Simulation summary

formula & space group & system & functional & remark & result & experiment \\
\hline
rock-salt VN & - & - & r²SCAN & - & density of states within about 0.2 eV of the Fermi level 0.816 states/eV per atom; mean Fermi velocity 4.413 10⁵ m/s & - \\
NbMoN$_2$ & #156 & - & MACE-MPA-0 (machine-learned potential) & - & bulk modulus 187 GPa & - \\
Pd$_2$LiSb & #225 & - & rev-vdW-DF2 & - & volume 16.5 Å³/atom & - \\
ReVSTe$_3$ & #156 & at 1 GPa & r2SCAN+D3(BJ) & - & change in volume -2.813 % & - \\
HfZr2Nb2N5 & I4mm & at 10 GPa & GGA-PBEsol & - & lattice constant a 3.126 Å; lattice constant c 22.16 Å; density 9.456 g/cm³; mean distance to the nearest neighbour 2.194 Å; shortest distance from Nb to its first shell of neighbours 2.211 Å; longest distance from Nb to its first shell of neighbours 2.240 Å & - \\
In2GaAlAs4 & R3m & -0.75% uniaxial strain along [0001] & PBEsol+D3 & - & volume 25.2 Å³/atom & - \\
RuZr$_2$N$_3$ & #164 & - & GGA-PBE & - & volume 11.2 Å³/atom & - \\
CuPt-ordered Ga2PAs & R3m & +0.75% biaxial strain in the (11-20) plane & HSE06@PBE & - & computed band gap 1.68 eV & unstrained Ga2PAs (alloy, F-43m): band gap = 2.0 eV (300 K) \\
FeZrCa$_2$O$_6$ & #225 & - & GGA-PBE & - & density 4.468 g/cm³; mean distance to the nearest neighbour 2.065 Å; lattice constant a 7.832 Å; mean distance from the Ca site to its 12 nearest neighbours 2.771 Å & - \\
Ni$_2$NbSc & #6 & - & GGA-PBE & - & density of states within about 0.2 eV of the Fermi level 0.798 states/eV per atom; mean Fermi velocity 1.925 10⁵ m/s & - \\
PtAu & R-3m & +1.6% biaxial strain in the (0001) plane, other dimensions held & PET-OMAD-S (machine-learned potential) & - & energy relative to the unstrained cell 12.10 meV/atom; mean in-plane stress, positive in tension 7.188 GPa & - \\
intermetallic Na$_{4}$CoSn$_{2}$ & C2/m & - & GGA-PBE & - & formation energy 0.09 eV/atom & - \\
NiAuSn8 & C222 & - & MACE-MPA-0 (machine-learned potential) & without LO-TO splitting & highest zone-center phonon 159 cm-1 & - \\
GaFe$_2$N & #4 & +1% biaxial strain in the (010) plane & GGA-PBEsol & - & lattice constant a 4.405 Å; lattice constant b 4.612 Å; lattice constant c 4.433 Å; density 7.732 g/cm³; mean distance to the nearest neighbour 1.940 Å; shortest distance from Ga to its first shell of neighbours 2.194 Å & - \\
Ru2MoGe2Si4 & Cm & - & PET-OMAD-S (machine-learned potential) & - & formation energy -0.37 eV/atom & - \\
Sb2Te3 & - & sheet & GGA-PBE & - & computed band gap 0.68 eV & - \\
ferroelectric NaNO$_2$ & - & +3% shear strain between [001] and [100] & GLLB-SC & - & computed smallest direct gap 4.641 eV & unstrained NaNO2 (Imm2): optical gap = 3.14 eV (single crystal, 298 K, approximate, optical absorption edge) \\
AlB$_5$N$_6$ & #38 & at 3 GPa & GFN1-xTB (tight binding) & - & electron effective mass 0.75 m_e & - \\
RuTiSr$_2$O$_6$ & #127 & - & GGA-PBE & - & density of states within about 0.4 eV of the Fermi level 0.265 states/eV per atom; spin polarisation near the Fermi level -24.55 %; largest spin moment on one atom 1.233 μB & - \\
SnFe$_2$Mn & #123 & - & GGA-PBEsol & - & computed band gap 0.00 eV & - \\
HfTiV2S8 & Cmm2 & - & GGA-PBE & - & formation energy -0.98 eV/atom & - \\
CoS & P4/nmm & on the lattice of FeS & PBE+D3(BJ) & - & computed band gap 0.00 eV & - \\
AlYO$_3$ & #156 & - & r²SCAN & - & computed band gap 3.51 eV & - \\
Pb$_2$SnSeTe$_2$ & #164 & -1.2% uniaxial strain along [11-20] & r²SCAN & - & mean transverse strain 0.373 % & - \\